Computed values

| Formula | Symmetry | System | experiment | Functional | Remark | Highest zone-center phonon [cm⁻¹] |
|---|---|---|---|---|---|---|
| copper aluminum sulfide CuAlS₂ | C2 | - | CuAlS2 (I-42d): highest zone-centre phonon 446 cm⁻¹ (single crystal, 300 K, Raman scattering) | DFT-PBEsol | without LO-TO splitting | 466 |
| InGa3PAs3 | Pmm2 | - | - | DFT-PBEsol | without LO-TO splitting | 339 |
| CuGa3P2S2 | P-4m2 | - | - | MACE-MPA-0 (machine-learned potential) | without LO-TO splitting | 346 |
| AuInGa₂ intermetallic | P4/mmm | - | - | DFT (r2SCAN) | without LO-TO splitting | 134 |
| Al₅Sb₃O₃ | Pmm2 | - | - | SOGGA | without LO-TO splitting | 1049 |
| PdNi₂Al intermetallic | P4/mmm | uniaxial strain ε = -1.5% along [001] | - | hybrid DFT (HSE06) | without LO-TO splitting | 291 |
| BSi₂P | I4̄2d | pressurized to 4 GPa | - | DFT (r2SCAN) | without LO-TO splitting | 794 |
| Ti3SiC | Pm-3m | on the lattice of Ti3GaC | - | SG4 | without LO-TO splitting | 699 |
| TiPd₂Zn intermetallic | P4/mmm | - | - | PET-OMAD-S (machine-learned potential) | without LO-TO splitting | 263 |
| NiPtAl₂ intermetallic | P4/mmm | - | - | BEEF-vdW | without LO-TO splitting | 322 |
| ordered BeS₀.₅Se₀.₅ | I4̄2d | pressurized to 12 GPa | - | DFT-PBEsol | without LO-TO splitting | 710 |
| Mg₂CaBN₃ | P6₃/mmc | under biaxial strain of -1.5% in the (0001) plane | - | DFT-PBEsol | without LO-TO splitting | 1731 |
| iridium bismuth sulfide IrBiS | P2₁3 | - | highest zone-centre phonon 328.8 cm⁻¹ (single crystal, 295 K, Raman) | DFT-PBEsol | without LO-TO splitting | 330 |
| KTlAg4Nb2S8 | Pm | - | - | hybrid DFT (HSE06) | without LO-TO splitting | 459 |
| ZrNbV₄ intermetallic | F4̄3m | - | - | DFT-PBEsol | without LO-TO splitting | 310 |
| Au₃In intermetallic | Pm3̄m | - | - | hybrid DFT (HSE06) | without LO-TO splitting | 132 |